crystal, symmetry, system, method, remark, result, expt.
monoclinic tantalum diantimonide, #12, -, PBEsol, without LO-TO splitting, ω_max(Γ) 230 cm-1, -
Ba2ZnN2, I4/mmm, -, r2SCAN, doubtful, E_form -0.6 eV per atom, -
C15 HfW₂, -, -1% uniaxial strain along [111], PBEsol, -, "near-Fermi-level density of states (DOS, window half-width ≈ 0.2 eV) 0.430 states/eV per atom; polarization-averaged intraband plasma energy 4.784 eV; in-plane Drude plasma frequency 4.780 eV; c-axis Drude plasma frequency 4.793 eV; ⟨ρλ⟩ (orientational average) 14.40 10⁻¹⁶ Ω m²; basal-plane ρλ 14.42 10⁻¹⁶ Ω m²", -
tetragonal ordered Sc₀.₅In₀.₅N, #115, -0.5% biaxial strain in the (001) plane, PBE, -, electron effective mass m* 0.27 m₀, -
fcc calcium, #225, at 3 GPa, PET-OMAD-S (machine-learned potential), -, mean atomic volume 35 Å^3/atom, "Ca (Fm-3m) at ambient pressure: volume = 43.63 Å³/atom (299 K, diffraction)"
CsCl-type cesium bromide, -, -, PBEsol+D3, -, electron effective mass m* 0.29 m₀, -
cubic ordered Rb₀.₂₅K₀.₇₅Br, #221, -, PBEsol, -, density ρ 2.963 g/cc; mean distance to the closest neighbouring atom 3.320 Å; cell parameter a 6.640 Å; avg. distance from K to its 6 NNs 3.320 Å; avg. distance from Rb to its 6 NNs 3.320 Å, -
tetragonal Ti₂RuAl, #123, -, SevenNet-l3i5 (machine-learned potential), -, minimum optical phonon frequency ω_min at the Γ point (imaginary modes negative) 131.3 cm-1, -
chalcopyrite-type zinc tin phosphide, -, -, PBEsol, -, density ρ 4.580 g/cc; mean distance to the closest neighbouring atom 2.401 Å; cell parameter a 5.624 Å; c-axis length 11.28 Å; mean P-site bond distance (CN = 4) 2.440 Å, "density = 4.527 g/cm³ (chalcopyrite, X-ray), a = 5.651, c = 11.302 Å (chalcopyrite, ordered, X-ray diffraction)"
cubic magnesium stannide, -, -, PET-OMAD-S (machine-learned potential), -, polycrystalline longitudinal sound velocity 4.450 km/s; shear sound speed (polycrystalline) 2.441 km/s; Debye temperature from elastic wave velocities 275.3 K, Debye temperature = 240 K
tetragonal TiTaMoAl, #99, -, PBEsol, -, electrical resistivity at 300 K 30 μΩ·cm, -
YPb3, Pm-3m, -, PET-OMAD-S (machine-learned potential), -, polycrystalline longitudinal sound velocity 2.475 km/s; shear sound speed (polycrystalline) 0.907 km/s; Debye temperature from elastic wave velocities 101.2 K, -
zinc-blende beryllium selenide, -, +1.2% uniaxial strain along [110], B3LYP, -, computed bandgap energy 4.1 eV, unstrained BeSe (F-43m): band gap = 4.2 eV
γ-titanium aluminide, #123, +1.5% biaxial strain in the (001) plane, r2SCAN, -, mean atomic volume 16 Å^3/atom, -
niobium tin carbide MAX phase, #194, -, PBEsol, -, mean atomic volume 16 Å^3/atom, -
tetragonal RhCuIn₂, #123, -, PBEsol, -, density ρ 10.09 g/cc; mean distance to the closest neighbouring atom 2.767 Å; cell parameter a 3.244 Å; c-axis length 6.197 Å; mean In-site bond distance (CN = 8) 2.768 Å, -